DFT results

Calculations on MgMnSe2 (P-4m2) (at 1.5 GPa) with PBEsol+SOC yield a magnetic moment per atom of 1.25 Bohr magnetons per atom.

With DFT (r2SCAN), we obtain for Sr2OsRhO6 (R-3) a magnetic moment per atom of 0.30 Bohr magnetons per atom.

Calculations on Co8 In3 Mn4 Zn1 (Pm-3m) ((110) in-plane biaxial strain of -1%) with DFT (r2SCAN) yield a magnetic moment per atom of 1.41 Bohr magnetons per atom.

With DFT-LDA, we obtain for Mn1 Te1 (F-43m) a magnetic moment per atom of 2.25 Bohr magnetons per atom.

Calculations on Ga1 Mo4 Se4 Te4 (F-43m) with DFT (r2SCAN) yield a magnetic moment per atom of 0.08 Bohr magnetons per atom.

With hybrid DFT (HSE06), we obtain for Fe1 In2 O6 Sn1 (R-3) (alternating spin-up and spin-down (10-11) planes) a magnetic moment per atom of 0.00 Bohr magnetons per atom.

Calculations on Fe1 Ni2 Pt2 Si2 (C2/m) (uud state) with DFT-LDA yield a magnetic moment per atom of 0.08 Bohr magnetons per atom.

Calculations on TaCo2Al (Fm-3m) (+1% biaxial strain in the (001) plane, other dimensions held) with BLYP (remark: doubtful: the smearing may have much effect on the result) yield a magnetic moment per atom of 0.50 Bohr magnetons per atom. Measurements on unstrained TaCo2Al (Fm-3m) find a saturation moment per atom of 0.375 μB.

With HISS, we obtain for Al1 Fe2 Hf1 (Fm-3m) (uniaxial [110] strain of +1%) a magnetic moment per atom of 0.25 Bohr magnetons per atom.

Calculations on B1 Co6 Zr2 (Fm-3m) with DFT (PBEsol) yield a magnetic moment per atom of 0.26 Bohr magnetons per atom.

Calculations on MnC18N5H16O4 (P-1) (uniaxial [001] strain of +4.5%) with r²SCAN+SOC yield a magnetic moment per atom of 0.09 Bohr magnetons per atom.

Calculations on Co4Pt3Mn2 (C2/m) (-3.6% biaxial strain in the (001) plane, other dimensions held) with DFT (r2SCAN) yield a magnetic moment per atom of 1.75 Bohr magnetons per atom.

With DFT (r2SCAN), we obtain for Cu1 N2 O8 Sr2 (C2/m) (remark: doubtful: two programs disagree under PBEsol) a magnetic moment per atom of 0.08 Bohr magnetons per atom.

Calculations on B4 Co1 Cu1 Fe2 (Imm2) (uniaxial [100] strain of -2.4%) with DFT (r2SCAN) yield a magnetic moment per atom of 0.27 Bohr magnetons per atom.

Calculations on WIrCoCu (F-43m) (at 4 GPa) with hybrid DFT (HSE06) yield a magnetic moment per atom of 0.27 Bohr magnetons per atom.

Calculations on Fe2 In1 Si1 (P4/mmm) with WC yield a magnetic moment per atom of 0.35 Bohr magnetons per atom.

With r²SCAN+SOC, we obtain for Fe2 Ge2 U1 (I4/mmm) (remark: doubtful) a magnetic moment per atom of 0.36 Bohr magnetons per atom.

Calculations on Cr2 Ga1 Ru3 (P4/mmm) with optB88-vdW+SOC yield a magnetic moment per atom of 0.52 Bohr magnetons per atom.

Calculations on Ag1 Al1 Cu1 Mn1 (F-43m) with PBEsol+SOC yield a magnetic moment per atom of 0.90 Bohr magnetons per atom.

Calculations on Cl1 Cs2 F5 Mn1 Na1 (I4mm) with DFT (r2SCAN) yield a magnetic moment per atom of 0.40 Bohr magnetons per atom.

With DFT (PBEsol), we obtain for Au3 F7 Fe1 (Cmmm) a magnetic moment per atom of 0.38 Bohr magnetons per atom.

With MGGAC, we obtain for CsScMnI6 (P312) (-1.5% biaxial strain in the (0001) plane) a magnetic moment per atom of 0.56 Bohr magnetons per atom.

Calculations on Co5 Ru1 (Cmmm) with DFT (PBEsol) yield a magnetic moment per atom of 0.97 Bohr magnetons per atom.

Calculations on Cu1 Nd1 Ni4 (Cmmm) (in the unit cell of NdNi4Si) with DFT (PBEsol) yield a magnetic moment per atom of 0.41 Bohr magnetons per atom.

Calculations on BaSrCrSnO6 (F-43m) (+3% biaxial strain in the (001) plane) with LAK yield a magnetic moment per atom of 0.20 Bohr magnetons per atom.

With optB88-vdW, we obtain for Co5 Fe4 (I4/mmm) a magnetic moment per atom of 2.11 Bohr magnetons per atom.

Calculations on Fe1 Ga2 Ti2 (P4/mbm) ((001) in-plane biaxial strain of +3%) with DFT-LDA yield a magnetic moment per atom of 0.18 Bohr magnetons per atom.

Calculations on Pd3 V1 (Fmmm) ((001) in-plane biaxial strain of +2%) with WC yield a magnetic moment per atom of 0.00 Bohr magnetons per atom.

Calculations on Mn2 Se6 Ti1 (P-3m1) (at 4 GPa) with rev-vdW-DF2 yield a magnetic moment per atom of 0.58 Bohr magnetons per atom.

With hybrid DFT (HSE06), we obtain for Ga1 V1 Zn1 (P6_3/mmc) (at 3 GPa) a magnetic moment per atom of 0.75 Bohr magnetons per atom.

With PBEsol+SOC, we obtain for full-Heusler VCo2Ga a magnetic moment per atom of 0.50 Bohr magnetons per atom. Experiment gives VCo2Ga (Fm-3m) a saturation moment per atom of 0.487 μB (L2_1).

With MGGAC, we obtain for H4 Pr2 Se1 (R-3m) a magnetic moment per atom of 0.57 Bohr magnetons per atom.